With PBE+D3(BJ), we obtain for NbMoSe$_{3}$Te (space group P3m1) an atomic volume of 21.5 Å³ per atom.
Calculations on RuO$_{4}$ (space group C2/c) (external pressure of 4 GPa) with rev-vdW-DF2 yield a computed direct gap E$_{g}$,dir of 2.219 eV.
Experimentally, BaH2 (Pnma) has a volume of 18.54 Å³/atom (diffraction). With optB88-vdW, we obtain for orthorhombic BaH$_{2}$ an atomic volume of 18.5 Å³ per atom.
Calculations on Rb$_{2}$Cr$_{2}$O$_{3}$F$_{2}$ (space group Cm) with PBE+U yield a maximum site-projected spin moment of 2.860 μB.
With GGA-PBEsol, we obtain for CuAu-I AlInAs$_{2}$ an electron effective mass of 0.05 m₀.
As measured, unstrained C (diamond, Fd-3m) has a band gap of 5.4 eV (0 K). With rVV10, we obtain for C (space group Fmmm) (+3% shear strain between [010] and [001]) a computed E$_{g}$ of 0.00 eV.
With PBE+D3(BJ), we obtain for GeSiP$_{2}$Cl$_{2}$ (space group Pmm2) a computed E$_{g}$ of 0.00 eV.
With LDA, we obtain for Mg$_{2}$GeSiN$_{4}$ (space group Pc) (uniaxial strain ε = +0.75% along [100]) an atomic volume of 11.0 Å³ per atom.
Calculations on MnCuZnAl (space group P4mm) (external pressure of 8 GPa) with GGA-PBE yield an electronic density of states near the Fermi level (within about 0.2 eV) of 0.428 states/eV per atom, an average band velocity magnitude at E$_{F}$ of 4.386 10⁵ m/s, a spin polarization near E$_{F}$ of -27.06 % and a maximum site-projected spin moment of 2.353 μB.
Calculations on Ti4ZrS2Se8 (space group P-3m1) (at 6 GPa) with PBE+D3(BJ) yield an a-axis length of 3.406 angstrom, a length of lattice vector c of 27.84 angstrom, a theoretical density of 5.812 g/cm^3, a mean nearest-neighbor separation of 2.501 angstrom and a ⟨d⟩ from the Ti site to its 6 NNs of 2.483 angstrom.
With PET-OMat-S (machine-learned potential), we obtain for Li$_{2}$F (space group P$\bar{3}$m1) a frequency of the lowest Γ-point optical mode (negative values denote imaginary frequencies) of 187.3 cm⁻¹.
Calculations on Mg2GeSiO6 (space group R3) (-0.5% biaxial strain in the (0001) plane) with GGA-PBEsol yield a harmonic average of the effective mass of holes over crystal directions of 2.039 m₀, a strain-induced change in total energy of 0.766 meV per atom and a direction-averaged in-plane stress σ$_{ip}$ (positive for tension) of -2.437 GPa.
With r²SCAN, we obtain for TiNb$_{2}$CN$_{2}$ (space group P3m1) (uniaxial strain ε = -2.4% along [11$\bar{2}$0]) a mean strain normal to the load axis of 0.736 %.
Calculations on Cu$_{2}$TaNbS$_{6}$ (space group Pmc2$_{1}$) with GGA-PBE yield an atomic volume of 20.3 Å³ per atom.
Calculations on PVO$_{3}$ (space group P4mm) (external pressure of 5 GPa) with LDA+U yield a magnetic moment per atom of 0.24 μB/atom.
Calculations on Pb$_{2}$SbBr (space group P3m1) (ε$_{biax}$ = +1.5% in the (0001) plane, all other strains zero) with r²SCAN (remark: doubtful) yield a harmonic average of the effective mass of holes over crystal directions of 0.953 m₀.
Calculations on WMo (space group Ama2) (+2.4% biaxial strain in the (010) plane) with GGA-PBE yield an atomic volume of 16.5 Å³ per atom.
Calculations on Sn4SSe3 (space group Pm) (+2% uniaxial strain along [001]) with rev-vdW-DF2 yield an atomic volume of 27.1 Å³ per atom.
Calculations on WTa$_{2}$ (space group Fmmm) with EAM (force field) yield an atomic volume of 17.2 Å³ per atom.
Calculations on a sheet of Sb$_{2}$Te$_{3}$ (biaxial strain ε$_{∥}$ = +3%) with CHGNet 0.3.0 (machine-learned potential) yield a strain-induced change in total energy of 3.083 meV per atom and an average in-plane stress (tensile positive) of 0.403 N/m.
Calculations on ZrTiSe4 (space group I-4m2) (-1.5% uniaxial strain along [100]) with GGA-PBEsol yield a length of lattice vector c of 10.54 angstrom, a theoretical density of 5.414 g/cm^3, a mean nearest-neighbor separation of 2.547 angstrom, a shortest Ti–X distance (X in the first shell) of 2.525 angstrom, a longest Ti bond length in the first coordination shell of 2.595 angstrom and a mean strain normal to the load axis of 0.341 %.
With GGA-PBEsol, we obtain for Sn$_{3}$N$_{4}$ (space group I$\bar{4}$3d) an electron effective mass of 0.09 m₀.
With SevenNet-l3i5+D3(BJ) (machine-learned potential), we obtain for CdHgSe$_{2}$ (space group P$\bar{4}$m2) an atomic volume of 29.2 Å³ per atom.
Calculations on ScNi$_{6}$AsP$_{3}$ (space group P$\bar{6}$m2) with rev-vdW-DF2 yield an electronic density of states near the Fermi level (within about 0.4 eV) of 0.548 states/eV per atom.
With PET-OMat-S (machine-learned potential), we obtain for LaB$_{2}$ (space group I4/mmm) (lattice fixed to that of LaC$_{2}$) a frequency of the lowest Γ-point optical mode (negative values denote imaginary frequencies) of -78.45 cm⁻¹.
With GGA-PBEsol, we obtain for WCoNiSi$_{6}$ (space group I4mm) (external pressure of 6 GPa) an electronic density of states near the Fermi level (within about 0.2 eV) of 0.279 states/eV per atom.
Calculations on a sheet of Sb$_{2}$Se$_{2}$Te with rSCAN yield a computed E$_{g}$ of 0.89 eV.
Experimentally, unstrained Al2Cu (Al2Cu type, I4/mcm) has a band gap of 0 eV (a metal, no gap). With r²SCAN, we obtain for Al$_{2}$Cu (space group C2/m) (biaxial ε$_{∥}$ = -1%, (001) plane) a computed E$_{g}$ of 0.00 eV.
With GGA-PBE, we obtain for Hf$_{3}$W$_{3}$Sb$_{2}$ (space group R32) a computed E$_{g}$ of 0.00 eV.
When As2Se3 (phase not stated) is measured, the smallest direct gap is 2.0 eV (single crystal, 300 K, optical absorption). With HSE06@PBE, we obtain for As2Se3 (space group C2/m) a computed direct gap E$_{g}$,dir of 1.119 eV.
Measurements on MnCo2Ge (Fm-3m) find a saturation moment per atom of 1.27 μB (magnetisation measurement). With PW91, we obtain for MnCo2Ge (space group Fm-3m) a magnetic moment per atom of 1.25 μB/atom.
In the lab, unstrained Si3N4 (amorphous) shows a band gap of 5.0 eV (approximate value). With GGA-PBEsol, we obtain for beta-Si$_{3}$N$_{4}$ (space group P6$_{3}$/m) (shear strain of +4.5% between the [11$\bar{2}$0] and [1$\bar{1}$00] directions) a computed E$_{g}$ of 4.15 eV.